We ran vdW-DF2 on Ga2NiSe4 (I-4) and found that its mean atomic volume is 26.3 Å³ per atom. When ZrTiZn10 (C2/m) is calculated with PET-OMAD-S (machine-learned potential), the mean atomic volume is 14.8 Å³ per atom. When MnP-type NiSi (Pnma) (-1% biaxial strain in the (100) plane) is calculated with GFN1-xTB (tight binding) (remark: doubtful: it relaxed to a cell whose proportions differ from the given one's by over 8%), the mean atomic volume is 13.8 Å³ per atom. Experimentally, unstrained NiSi (Pnma) has a volume of 12.15 Å³/atom (diffraction). We ran MACE-MPA-0 (machine-learned potential) on NaCeS2 (R-3m) and found that its mean atomic volume is 24.9 Å³ per atom. We ran vdW-DF3-opt2 on C16 FeZr2 and found that its mean atomic volume is 18.2 Å³ per atom. Experimentally, it has a volume of 19.01 Å³/atom (diffraction). We ran hybrid DFT (HSE06) on C5Ta6 (C2/m) ((001)-plane biaxial strain: +2%) and found that its mean atomic volume is 12.2 Å³ per atom. When As2Ga6InP5 (R3m) (-2.25% strain applied along the [11-20] axis) is calculated with DFT (PBEsol), the mean atomic volume is 21.3 Å³ per atom. When Ba2CaPbTe4 (P2/m) is calculated with DFT (PBEsol), the mean atomic volume is 36.9 Å³ per atom. We ran DFT (r2SCAN) on SiTa (P2_13) and found that its mean atomic volume is 15.8 Å³ per atom. We ran hybrid DFT (HSE06) on HfPbSe3 (P-1) and found that its mean atomic volume is 29.5 Å³ per atom. When cubic GeTe (Fm-3m) is calculated with MACE-MPA-0 (machine-learned potential), the mean atomic volume is 27.1 Å³ per atom. Experiment gives it a volume of 26.81 Å³/atom (diffraction). When AgO3Ta (R-3) is calculated with r²SCAN+D3(BJ), the mean atomic volume is 13.4 Å³ per atom. Measurements on AgO3Ta (R3c) find a volume of 12.10 Å³/atom (diffraction). When HgZn3S3Te (R3m) (+1.6% uniaxial strain along [1-100]) is calculated with Stillinger-Weber (force field), the mean atomic volume is 23.0 Å³ per atom. When Ga4NP3 (P3m1) is calculated with vdW-DF3-opt2, the mean atomic volume is 18.2 Å³ per atom. We ran rVV10 on Ag2HgI4 (I-42m) and found that its mean atomic volume is 37.7 Å³ per atom. Experiment gives Ag2HgI4 (I-4) a volume of 36.01 Å³/atom (diffraction). We ran DFT (r2SCAN) on cotunnite HfO2 ((001)-plane biaxial strain: -2.4%) and found that its mean atomic volume is 9.6 Å³ per atom. In experiments on unstrained HfO2 (P21/c), the volume is 11.53 Å³/atom (diffraction). When HfTaNb (I4mm) is calculated with DFT (r2SCAN), the mean atomic volume is 19.4 Å³ per atom. We ran CHGNet 0.3.0+D3(BJ) (machine-learned potential) on 4H-SnS2 (P63mc) (+3% biaxial strain in the (0001) plane) and found that its mean atomic volume is 22.8 Å³ per atom. When NaCuC2 (P4/mmm) (+1% uniaxial strain along [100]) is calculated with r²SCAN+D4, the mean atomic volume is 16.9 Å³ per atom. We ran DFT (r2SCAN) on Cd2HgSTe2 (Imm2) and found that its mean atomic volume is 31.9 Å³ per atom. We ran DFT (PBEsol) on As2GeMg (Pna2_1) and found that its mean atomic volume is 24.7 Å³ per atom. When Au3W (P4/nmm) is calculated with DFT (PBEsol), the mean atomic volume is 16.8 Å³ per atom. When CoH6La (R-3m) ((0001)-plane biaxial strain: -1.5%) is calculated with DFT (PBEsol), the mean atomic volume is 7.8 Å³ per atom. When GeSi5 (P2/m) is calculated with PET-OMAD-S (machine-learned potential), the mean atomic volume is 20.4 Å³ per atom. We ran DFT (r2SCAN) on BiCu2In (Pmmn) and found that its mean atomic volume is 19.8 Å³ per atom. We ran DFT (PBEsol) on ordered Sn0.5Ge0.25Si0.25 (R3m) ((0001)-plane biaxial strain: -1.5%) and found that its mean atomic volume is 27.0 Å³ per atom. We ran PET-OMat-S (machine-learned potential) on Ag3RuSc4 (P4/mmm) and found that its mean atomic volume is 19.3 Å³ per atom. When Cu3NbS2Te2 (Cmm2) is calculated with DFT (r2SCAN), the mean atomic volume is 23.5 Å³ per atom. When Mg2O7Ta2 (C2/m) is calculated with DFT (r2SCAN), the mean atomic volume is 13.5 Å³ per atom. We ran AM05 on Mo4Ta (I4/m) ((001)-plane biaxial strain: +3.6%) and found that its mean atomic volume is 16.4 Å³ per atom. When ordered K0.5Rb0.5IO3 (Pm) is calculated with DFT (LDA), the mean atomic volume is 16.4 Å³ per atom. When B2LaRu2 (Fddd) is calculated with DFT (r2SCAN), the mean atomic volume is 15.1 Å³ per atom.